Compound & Symmetry & System & Functional & Average volume per atom [Å^3/atom] & experiment \\
\hline
BiFO2Pb & No. 62 & - & r2SCAN+rVV10 & 17.3 & - \\
Cl4GeV & No. 24 & - & r2SCAN+U & 26.3 & - \\
CaPbSr & No. 189 & - & r2SCAN & 35.9 & CaPbSr (Pnma): volume 35.84 Å³/atom (diffraction) \\
manganese silicon nitride (MnSiN2) & No. 122 & - & r2SCAN & 10.8 & MnSiN2 (Pna21): volume 10.83 Å³/atom (diffraction) \\
CaTiO3 & P63/mmc & - & r2SCAN & 12.0 & CaTiO3 (Pnma): volume 11.17 Å³/atom (298 K, diffraction) \\
ClFYb & No. 129 & - & PBE & 17.9 & - \\
BaMgO8Si2Sr2 & No. 164 & - & r2SCAN & 13.1 & - \\
LiClO4·H2O & No. 1 & - & r2SCAN+rVV10 & 12.4 & - \\
LiO2V & No. 8 & NM calculation & r2SCAN+U & 8.4 & - \\
LiMnCl3 & P6322 & - & r2SCAN+U & 19.9 & - \\
BrCoI & No. 98 & - & r2SCAN+U+rVV10 & 34.3 & - \\
SrYCuS3 & Cmcm & - & HSE06 & 21.8 & - \\
Ho4OsZn3 & No. 229 & - & r2SCAN & 20.9 & - \\
F5OTeTl & No. 8 & - & r2SCAN+rVV10 & 16.1 & - \\
Mg3Pt & No. 194 & - & r2SCAN & 18.9 & volume 18.87 Å³/atom (diffraction) \\
AsCsS2Y2 & No. 164 & - & r2SCAN+rVV10 & 27.3 & - \\